{"formula": "RhCo2Ni", "sg": "Pmm2", "xc": "LDA", "mean density of states in a window of roughly ±0.2 eV centred on EF [states/eV per atom]": 1.118, "spin polarization near EF [%]": -34.28, "maximum atom-resolved spin moment [μB]": 1.810}
{"formula": "tetragonal YRu2P2", "sg": "I4/mmm", "case": "uniaxial strain ∥ [001]: +2%", "xc": "r2SCAN+SOC", "mean density of states in a window of roughly ±0.2 eV centred on EF [states/eV per atom]": 0.346, "energy difference ΔE with respect to the unstrained lattice [meV/atom]": 3.482, "uniaxial stress (+ tensile, − compressive) [GPa]": 3.457}
{"formula": "Na6ZnGa2", "sg": "C2/m", "case": "on the lattice of Na6ZnSn2", "xc": "PBEsol", "mean density of states in a window of roughly ±0.2 eV centred on EF [states/eV per atom]": 0.539}
{"formula": "tetragonal MnCoPt3Ni3", "sg": "P-4m2", "case": "-2.25% biaxial strain in (001), no Poisson relaxation", "xc": "LDA", "mean density of states in a window of roughly ±0.2 eV centred on EF [states/eV per atom]": 1.392, "spin polarization near EF [%]": 40.67, "maximum atom-resolved spin moment [μB]": 2.594, "energy difference ΔE with respect to the unstrained lattice [meV/atom]": 22.34, "mean in-plane stress σ∥ (positive = tensile) [GPa]": -14.10}
{"formula": "LaFeO3", "sg": "R-3c", "case": "started as R-3c", "experiment": "LaFeO3 (orthorhombic perovskite, Pnma): ordered moment = 4.6 μB (for Fe)", "xc": "revPBE", "mean density of states in a window of roughly ±0.2 eV centred on EF [states/eV per atom]": 0.509, "spin polarization near EF [%]": -64.23, "maximum atom-resolved spin moment [μB]": 2.642}
{"formula": "orthorhombic Nb3Mo3CuAl", "sg": "Pmm2", "xc": "LDA", "mean density of states in a window of roughly ±0.2 eV centred on EF [states/eV per atom]": 1.054}
{"formula": "Ag3Sb", "sg": "Pm-3m", "xc": "PBE", "mean density of states in a window of roughly ±0.2 eV centred on EF [states/eV per atom]": 0.303, "mean Fermi speed [10⁵ m/s]": 10.30}
{"formula": "cubic LaAg2In", "sg": "Fm-3m", "xc": "PBEsol", "mean density of states in a window of roughly ±0.2 eV centred on EF [states/eV per atom]": 0.392, "mean Fermi speed [10⁵ m/s]": 6.198}